Relaxed structures from a DFT study of BAs (F-43m) with S on 3.12% of the As sites (1.1×10²¹ cm⁻³); periodic array of neutral dopants, at the undoped r2SCAN lattice

They can include metastable forms, forms that only their symmetry keeps from distorting, and reference structures, such as a clean host or a free molecule. Many lattices were held, and may come from another functional.

A doped cell (31 As, 32 B and 1 S atoms), relaxed in r2SCAN on the undoped crystal's lattice:
64
Lattice="9.5689 0 0 0 9.5689 0 0 0 9.5689" pbc="T T T"
B -0.001 0.002 0.001
B 2.384 2.399 0.01
B 7.175 2.394 0
B 0.003 4.779 0.01
B 4.783 4.787 0.003
B 2.392 7.178 0.002
B 7.171 7.186 0.01
B 4.79 9.566 0.011
As 1.187 1.185 1.208
As 5.987 1.211 1.207
As 3.586 3.59 1.199
As 8.358 3.583 1.207
As 1.195 5.981 1.199
As 5.979 5.984 1.199
As 3.588 8.375 1.199
As 8.384 8.383 1.207
B 2.394 0.002 2.395
B 7.198 0.025 2.418
B 4.78 2.395 2.395
B 9.545 2.372 2.418
B 2.384 4.78 2.391
B 7.175 4.789 2.395
B 4.79 7.186 2.391
B 9.568 7.176 2.395
As 3.587 1.198 3.591
S 8.371 1.198 3.592
As 1.187 3.583 3.605
As 5.987 3.583 3.578
As 3.587 5.983 3.591
As 8.371 5.983 3.591
As 1.187 8.383 3.578
As 5.987 8.383 3.605
B 4.78 0.002 4.788
B 9.545 0.024 4.766
B 2.394 2.394 4.788
B 7.196 2.373 4.767
B 4.79 4.78 4.792
B 9.568 4.789 4.788
B 2.384 7.186 4.793
B 7.175 7.176 4.788
As 1.187 1.211 5.976
As 5.987 1.185 5.976
As 3.588 3.59 5.984
As 8.384 3.583 5.976
As 1.195 5.984 5.984
As 5.979 5.981 5.984
As 3.586 8.375 5.984
As 8.358 8.383 5.976
B 7.175 0.002 7.183
B 4.79 2.399 7.173
B 9.568 2.394 7.183
B 2.391 4.787 7.18
B 7.171 4.78 7.173
B 0.003 7.185 7.173
B 4.783 7.178 7.18
B 2.384 9.566 7.173
As 3.587 1.198 8.376
As 8.372 1.198 8.376
As 1.195 3.59 8.377
As 5.979 3.59 8.375
As 3.587 5.982 8.376
As 8.371 5.983 8.376
As 1.195 8.374 8.375
As 5.979 8.375 8.377
